DFT results

Q: What does HSE06 give for orthorhombic MgGeN$_2$?
A: The theoretical min. direct gap is 4.14 eV and the theoretical band gap including spin-orbit coupling is 4.14 eV.
When MgGeN2 (Pna21) is measured, the band gap is 4.28 eV (film, optical transmittance).

Task: estimate the r2SCAN result for trigonal LaIr$_2$O$_6$ (P$\bar{3}$1m, #162).
Answer: largest site-resolved magnetic moment 0.64 μB, spontaneous magnetization 0.00 T and energy by which FM order is favored over the best competing order -7 meV per magnetic atom